{"formula": "YTiSi", "sg": "P4/nmm, #129", "xc": "PET-OMat-S (machine-learned potential)", "formation energy per atom [eV per atom]": -0.7}
{"formula": "Ga₂AsSb", "sg": "P3m1, #156", "case": "neutral Sb(As) center, supercell size: 36 atoms, reference: pure elements", "xc": "LDA", "remark": "doubtful: it includes the strain energy of another functional's geometry", "energy of formation [eV]": 0.0}
{"formula": "θ-Al₂Cu", "xc": "GGA-PBE", "volume [Å3/atom]": 15, "measured": "volume = 14.96 Å³/atom (diffraction)"}
{"formula": "wurtzite indium phosphide", "case": "Pb(In) center, 1 of 18 replaced", "xc": "r²SCAN", "cell parameter a [Å]": 4.189, "lattice constant c [Å]": 6.868, "average distance from the dopant site to its 4 nearest neighbors [Å]": 2.708, "change in cell volume per atom [%]": 1.313}
{"formula": "TiTaCoAl₃", "sg": "Amm2, #38", "xc": "MACE-MPA-0 (machine-learned potential)", "lowest optical phonon frequency at Γ (imaginary shown as negative) [cm^-1]": 113.9}
{"formula": "delta-Al₃Ni₂", "case": "neutral v(Al) center (6-fold site), calculated in a cell of 30 atoms", "xc": "GGA-PBEsol", "avg. 1NN radial relaxation around the defect (+ outward, − inward) [Å]": -0.059, "largest displacement magnitude among host-lattice atoms [Å]": 0.064}
{"formula": "Cd₃SeTe₂", "sg": "C2, #5", "case": "neutral v(Te) center, supercell size: 24 atoms, reference: pure elements", "xc": "PET-OMAD-S (machine-learned potential)", "energy of formation [eV]": 2.1}
{"formula": "double perovskite cesium silver indium bromide", "xc": "PBE+D3", "volume [Å3/atom]": 34}
{"formula": "BiSb₃Se₂Te₄", "sg": "Cm, #8", "case": "sheet, 1-layer-thick film", "xc": "r2SCAN+D3(BJ)", "cleavage energy E_cl [J/m2]": 0.3}
{"formula": "MgAl₅", "case": "(010) film, film thickness ~7 Å, {110}-oriented with respect to the parent cubic axes, In in place of the outermost Al", "xc": "PBE+D4", "E_vac − E_F [eV]": 3.8}
{"formula": "alpha-tin(111) surface", "case": "15.1 Å film with H-terminated surfaces", "xc": "r²SCAN", "ionization potential (IP) [eV]": 4.6}
{"formula": "Cd₆SnSb", "sg": "P4/mmm, #123", "case": "Pb(Cd) center (next to 8 Cd and 2 Sb), dopant: Pb, 8.33%", "xc": "GGA-PBE", "remark": "doubtful: it relaxed to a cell whose proportions differ from the given one's by over 8%", "D(E) averaged from about 0.4 eV below to about 0.4 eV above E_F [states/eV per atom]": 0.430}